Computed values

DFT-PBEsol gives orthorhombic CdPb<sub>4</sub>SeTe<sub>4</sub> (space group Imm2) a G<sub>Hill</sub> of 22.98 GPa, a Young's modulus (Voigt–Reuss–Hill average) of 57.74 GPa, a Poisson's ratio from the Hill-averaged bulk and shear moduli of 0.256, an isotropic aggregate V<sub>P</sub> of 2.969 km/s and a polycrystalline transverse sound velocity of 1.699 km/s. SevenNet-0 (machine-learned potential) predicts that trigonal Sc<sub>3</sub>PBi<sub>2</sub> (space group P-3m1) has a G<sub>Hill</sub> of 20.94 GPa, a Young's modulus (Voigt–Reuss–Hill average) of 57.22 GPa, a c<sub>11</sub> of 96.28 GPa, a c<sub>12</sub> of 52.65 GPa, a c<sub>13</sub> of 62.39 GPa and a c<sub>33</sub> of 95.49 GPa. DFT (r2SCAN) predicts that cubic RhAl (space group P2<sub>1</sub>3) has a G<sub>Hill</sub> of 90.23 GPa, a Young's modulus (Voigt–Reuss–Hill average) of 234.6 GPa, a c<sub>11</sub> of 311.1 GPa, a c<sub>12</sub> of 137.7 GPa, a c<sub>44</sub> of 92.65 GPa and a Poisson's ratio from the Hill-averaged bulk and shear moduli of 0.300. PET-OMat-S (machine-learned potential) gives tetragonal CrPt<sub>2</sub>In (space group P4/mmm) a G<sub>Hill</sub> of 63.01 GPa, a Young's modulus (Voigt–Reuss–Hill average) of 164.8 GPa, a Γ-point frequency of the computational cell's topmost phonon branch of 214.1 1/cm, a Poisson's ratio from the Hill-averaged bulk and shear moduli of 0.308, an isotropic aggregate V<sub>P</sub> of 4.025 km/s and a polycrystalline transverse sound velocity of 2.119 km/s. DFT-PBEsol gives orthorhombic CsRb<sub>3</sub>P<sub>2</sub>F<sub>10</sub> (space group Pmm2) a G<sub>Hill</sub> of 7.34 GPa, a Young's modulus (Voigt–Reuss–Hill average) of 19.34 GPa, a Poisson's ratio from the Hill-averaged bulk and shear moduli of 0.318, an isotropic aggregate V<sub>P</sub> of 2.833 km/s and a polycrystalline transverse sound velocity of 1.465 km/s. DFT-PBEsol gives tetragonal BaCa<sub>3</sub>Mg<sub>4</sub>Sb<sub>4</sub>H<sub>4</sub> (space group I4mm) a G<sub>Hill</sub> of 26.67 GPa, a Young's modulus (Voigt–Reuss–Hill average) of 65.50 GPa, a c<sub>11</sub> of 76.18 GPa, a c<sub>12</sub> of 28.89 GPa, a c<sub>13</sub> of 25.32 GPa and a c<sub>33</sub> of 55.13 GPa. MACE-MPA-0 (machine-learned potential) gives monoclinic CuAgAl<sub>2</sub>S<sub>2</sub>Te<sub>2</sub> (space group C2) (P1 chemical order, 50% hetero-pairs) a G<sub>Hill</sub> of 16.49 GPa, a Young's modulus (Voigt–Reuss–Hill average) of 44.50 GPa, a Γ-point frequency of the computational cell's topmost phonon branch of 362.2 1/cm, an E<sub>rel</sub> (reference: P1 ordering, 67% unlike pairs) of 17.05 meV atom⁻¹, a Poisson's ratio from the Hill-averaged bulk and shear moduli of 0.349 and an isotropic aggregate V<sub>P</sub> of 3.942 km/s. PET-OMat-S (machine-learned potential) gives tetragonal ScTi<sub>4</sub>Al<sub>5</sub> (space group P4/mmm) a G<sub>Hill</sub> of 58.35 GPa, a Young's modulus (Voigt–Reuss–Hill average) of 147.1 GPa, a c<sub>11</sub> of 161.5 GPa, a c<sub>12</sub> of 63.59 GPa, a c<sub>13</sub> of 82.14 GPa and a c<sub>33</sub> of 142.5 GPa. MACE-MPA-0 (machine-learned potential) predicts that hexagonal Hf<sub>3</sub>Sn (space group P6<sub>3</sub>/mmc) (remark: doubtful: the cell is unstable against strain in DFT) has a G<sub>Hill</sub> of 31.50 GPa, a Young's modulus (Voigt–Reuss–Hill average) of 86.53 GPa, a c<sub>11</sub> of 158.0 GPa, a c<sub>12</sub> of 123.0 GPa, a c<sub>13</sub> of 66.01 GPa and a c<sub>33</sub> of 200.2 GPa. Experiment gives Ru (P63/mmc) a shear modulus of 173 GPa (hcp), a Young's modulus of 414 GPa (annealed), a Poisson's ratio of 0.251 (hcp), a longitudinal speed of sound of 6.534 km/s (298 K) and a transverse speed of sound of 3.93 km/s (single crystal, 295 K). EAM (force field) gives hexagonal close-packed Ru a G<sub>Hill</sub> of 192.4 GPa, a Young's modulus (Voigt–Reuss–Hill average) of 506.6 GPa, an energy relative to fcc of -152.2 meV atom⁻¹, a Poisson's ratio from the Hill-averaged bulk and shear moduli of 0.317, an isotropic aggregate V<sub>P</sub> of 7.618 km/s and a polycrystalline transverse sound velocity of 3.946 km/s. PET-OMat-S (machine-learned potential) predicts that monoclinic NiAgAl<sub>3</sub> (space group Cm) has a G<sub>Hill</sub> of 34.57 GPa, a Young's modulus (Voigt–Reuss–Hill average) of 92.78 GPa, a Poisson's ratio from the Hill-averaged bulk and shear moduli of 0.342, an isotropic aggregate V<sub>P</sub> of 5.178 km/s, a polycrystalline transverse sound velocity of 2.538 km/s and an elastic Debye temperature θ<sub>D</sub> of 341.7 K. PET-OMat-S (machine-learned potential) gives Y2Ag2Al3 (space group C2/m) a G<sub>Hill</sub> of 40.25 GPa, a Young's modulus (Voigt–Reuss–Hill average) of 102.9 GPa, a Poisson's ratio from the Hill-averaged bulk and shear moduli of 0.278, an isotropic aggregate V<sub>P</sub> of 4.910 km/s, a polycrystalline transverse sound velocity of 2.723 km/s and an elastic Debye temperature θ<sub>D</sub> of 328.7 K. PET-OMat-S (machine-learned potential) gives rhombohedral Hf<sub>4</sub>TiC<sub>5</sub> (space group R-3m) a G<sub>Hill</sub> of 167.6 GPa, a Young's modulus (Voigt–Reuss–Hill average) of 405.1 GPa, a c<sub>11</sub> of 453.2 GPa, a c<sub>12</sub> of 119.9 GPa, a c<sub>13</sub> of 125.7 GPa and a c<sub>33</sub> of 439.6 GPa. DFT-PBEsol gives tetragonal BaScSnF (space group P4/nmm) a G<sub>Hill</sub> of 20.58 GPa, a Young's modulus (Voigt–Reuss–Hill average) of 52.72 GPa, a c<sub>11</sub> of 76.03 GPa, a c<sub>12</sub> of 27.97 GPa and a c<sub>13</sub> of 31.06 GPa. rVV10 gives triclinic C<sub>8</sub>H<sub>12</sub>O<sub>4</sub> (space group P-1) a G<sub>Hill</sub> of 10.46 GPa, a Young's modulus (Voigt–Reuss–Hill average) of 26.64 GPa and a Poisson's ratio from the Hill-averaged bulk and shear moduli of 0.274. EAM (force field) gives monoclinic Ni<sub>5</sub>Co<sub>2</sub>Pt<sub>4</sub> (space group Cm) a G<sub>Hill</sub> of 57.70 GPa, a Young's modulus (Voigt–Reuss–Hill average) of 158.0 GPa, a Poisson's ratio from the Hill-averaged bulk and shear moduli of 0.369, an isotropic aggregate V<sub>P</sub> of 4.324 km/s, a polycrystalline transverse sound velocity of 1.968 km/s and an elastic Debye temperature θ<sub>D</sub> of 287.9 K. SevenNet-0 (machine-learned potential) predicts that tetragonal V<sub>4</sub>CrSi<sub>3</sub> (space group I4/mcm) has a G<sub>Hill</sub> of 47.02 GPa, a Young's modulus (Voigt–Reuss–Hill average) of 130.1 GPa, a c<sub>11</sub> of 269.6 GPa, a c<sub>12</sub> of 156.1 GPa, a c<sub>13</sub> of 137.8 GPa and a c<sub>33</sub> of 265.1 GPa. PET-MAD-S 1.6 (machine-learned potential) gives cubic Cs<sub>2</sub>PdF<sub>6</sub> (space group Fm-3m) (constrained to the Fr<sub>2</sub>PdF<sub>6</sub> lattice) a G<sub>Hill</sub> of 17.63 GPa, a Young's modulus (Voigt–Reuss–Hill average) of 39.83 GPa, a c<sub>11</sub> of 41.64 GPa, a c<sub>12</sub> of 6.04 GPa, a c<sub>44</sub> of 17.52 GPa and a Poisson's ratio from the Hill-averaged bulk and shear moduli of 0.129. MACE-MPA-0 (machine-learned potential) gives tetragonal Hf<sub>4</sub>CrN<sub>4</sub> (space group I4/m) a G<sub>Hill</sub> of 69.53 GPa, a Young's modulus (Voigt–Reuss–Hill average) of 187.2 GPa, a c<sub>11</sub> of 250.6 GPa, a c<sub>12</sub> of 211.6 GPa, a c<sub>13</sub> of 112.5 GPa and a c<sub>33</sub> of 469.9 GPa. MACE-MPA-0 (machine-learned potential) predicts that Co3Ag2Cu2 (space group C2/m) has a G<sub>Hill</sub> of 35.13 GPa, a Young's modulus (Voigt–Reuss–Hill average) of 96.05 GPa, a Poisson's ratio from the Hill-averaged bulk and shear moduli of 0.367, an isotropic aggregate V<sub>P</sub> of 4.271 km/s, a polycrystalline transverse sound velocity of 1.959 km/s and an elastic Debye temperature θ<sub>D</sub> of 276.3 K. PBEsol+U+D3(BJ) gives LaKF4 (space group P4/mmm) (on the lattice of LaAgF4) a G<sub>Hill</sub> of 32.60 GPa, a Young's modulus (Voigt–Reuss–Hill average) of 86.56 GPa, a c<sub>11</sub> of 162.4 GPa, a c<sub>12</sub> of 65.00 GPa and a c<sub>13</sub> of 54.61 GPa. DFT (r2SCAN) gives rhombohedral BaSrPCl (space group R3m) a G<sub>Hill</sub> of 18.64 GPa, a Young's modulus (Voigt–Reuss–Hill average) of 46.77 GPa, a c<sub>11</sub> of 62.86 GPa, a c<sub>12</sub> of 20.15 GPa and a c<sub>13</sub> of 20.28 GPa. PET-OMAD-S (machine-learned potential) gives rhombohedral In<sub>7</sub>P<sub>2</sub>AsSb<sub>4</sub> (space group R3m) a G<sub>Hill</sub> of 20.79 GPa, a Young's modulus (Voigt–Reuss–Hill average) of 54.28 GPa, a c<sub>11</sub> of 78.64 GPa, a c<sub>12</sub> of 31.65 GPa, a c<sub>13</sub> of 27.89 GPa and a c<sub>33</sub> of 86.76 GPa. PET-MAD-S 1.6 (machine-learned potential) gives rhombohedral CdTl<sub>4</sub>P<sub>4</sub>Se (space group R3m) a G<sub>Hill</sub> of 20.93 GPa, a Young's modulus (Voigt–Reuss–Hill average) of 55.44 GPa, a c<sub>11</sub> of 88.59 GPa, a c<sub>12</sub> of 37.89 GPa, a c<sub>13</sub> of 31.70 GPa and a c<sub>33</sub> of 94.41 GPa. DFT (r2SCAN) predicts that tetragonal Cd<sub>2</sub>SeO (space group P-4m2) has a G<sub>Hill</sub> of 15.85 GPa, a Young's modulus (Voigt–Reuss–Hill average) of 44.29 GPa, a c<sub>11</sub> of 113.6 GPa, a c<sub>12</sub> of 74.94 GPa and a c<sub>13</sub> of 62.08 GPa. EAM (force field) predicts that monoclinic Pt<sub>3</sub>AgNi<sub>4</sub> (space group P2/m) has a G<sub>Hill</sub> of 56.74 GPa, a Young's modulus (Voigt–Reuss–Hill average) of 155.0 GPa, a Poisson's ratio from the Hill-averaged bulk and shear moduli of 0.366, an isotropic aggregate V<sub>P</sub> of 4.229 km/s, a polycrystalline transverse sound velocity of 1.944 km/s and an elastic Debye temperature θ<sub>D</sub> of 278.6 K. SevenNet-0 (machine-learned potential) gives rhombohedral InTlCl<sub>6</sub> (space group R-3) a G<sub>Hill</sub> of 11.73 GPa, a Young's modulus (Voigt–Reuss–Hill average) of 27.08 GPa, a c<sub>11</sub> of 23.49 GPa, a c<sub>12</sub> of 0.21 GPa, a c<sub>13</sub> of 10.37 GPa and a c<sub>33</sub> of 40.37 GPa. MACE-MPA-0 (machine-learned potential) predicts that cubic AlTe (space group Fm-3m) has a G<sub>Hill</sub> of 24.39 GPa, a Young's modulus (Voigt–Reuss–Hill average) of 59.92 GPa, a c<sub>11</sub> of 93.25 GPa, a c<sub>12</sub> of 8.49 GPa, a c<sub>44</sub> of 16.56 GPa and a Poisson's ratio from the Hill-averaged bulk and shear moduli of 0.228. PET-OMAD-S (machine-learned potential) gives Al2SbBi (space group P-4m2) a G<sub>Hill</sub> of 26.39 GPa, a Young's modulus (Voigt–Reuss–Hill average) of 66.69 GPa, a c<sub>11</sub> of 88.24 GPa, a c<sub>12</sub> of 19.12 GPa, a c<sub>13</sub> of 34.75 GPa and a c<sub>33</sub> of 69.25 GPa. MACE-MPA-0 (machine-learned potential) predicts that trigonal PdV<sub>7</sub>Ge<sub>4</sub> (space group P-3m1) has a G<sub>Hill</sub> of 43.17 GPa, a Young's modulus (Voigt–Reuss–Hill average) of 119.0 GPa, a c<sub>11</sub> of 229.5 GPa, a c<sub>12</sub> of 155.7 GPa, a c<sub>13</sub> of 124.6 GPa and a c<sub>33</sub> of 206.7 GPa. PET-MAD-S 1.6 (machine-learned potential) predicts that WHf3S4Se4 (space group Cc) has a G<sub>Hill</sub> of 25.92 GPa, a Young's modulus (Voigt–Reuss–Hill average) of 64.89 GPa, a Γ-point frequency of the computational cell's topmost phonon branch of 332.7 1/cm, a ΔE relative to the R3m configuration of 4.249 meV atom⁻¹, a Poisson's ratio from the Hill-averaged bulk and shear moduli of 0.252 and an isotropic aggregate V<sub>P</sub> of 3.345 km/s. SevenNet-l3i5 (machine-learned potential) gives monoclinic Ag<sub>5</sub>Si (space group C2/m) a G<sub>Hill</sub> of 14.53 GPa, a Young's modulus (Voigt–Reuss–Hill average) of 41.30 GPa, a Poisson's ratio from the Hill-averaged bulk and shear moduli of 0.421, an isotropic aggregate V<sub>P</sub> of 3.454 km/s, a polycrystalline transverse sound velocity of 1.276 km/s and an elastic Debye temperature θ<sub>D</sub> of 165.8 K.